First-principles data

compound	symmetry	system	measured	method	cell volume per atom [Å^3/atom]
intermetallic TaTiCo₆	P-6m2	-	-	PET-OMat-S (machine-learned potential)	11.8
Ag₄I₃Cl	Pm-3m	-	-	PBE	27.7
Dy₂CF₂	P-3m1	-	-	SevenNet-l3i5 (machine-learned potential)	15.0
chalcopyrite CuGaSe₂	-	-1.5% biaxial strain in the (001) plane	unstrained CuGaSe2 (I-42d): volume = 21.76 Å³/atom (293 K, diffraction)	PET-OMat-S (machine-learned potential)	22.3
calcium strontium fluoride CaSrF₄	P4/nmm	-	-	PET-MAD-S 1.6+D3(BJ) (machine-learned potential)	15.2
manganese selenide MnSe	R-3m	-2% biaxial strain in the (11-20) plane	unstrained MnSe (P63mc): volume = 24.70 Å³/atom (diffraction)	PBEsol	18.1
K₄AgAuSbAs	Cm	+1.5% biaxial strain in the (001) plane	-	PBEsol	31.5
RbCa4AsO3	P-6m2	+0.8% uniaxial strain along [0001]	-	PET-OMat-S (machine-learned potential)	25.2
NbOI₂	C2	-2% uniaxial strain along [001]	-	MACE-MPA-0+D3(BJ) (machine-learned potential)	27.3
lead tin telluride Pb₃SnTe₄	P4/mmm	-2.4% biaxial strain in the (001) plane	-	AM05	32.0
PtNiGe	Pm	-	-	PET-OMat-S (machine-learned potential)	14.4
cesium rubidium lead iodide CsRbPb₂I₆	P4/mmm	-	-	MACE-MPA-0+D3(BJ) (machine-learned potential)	50.2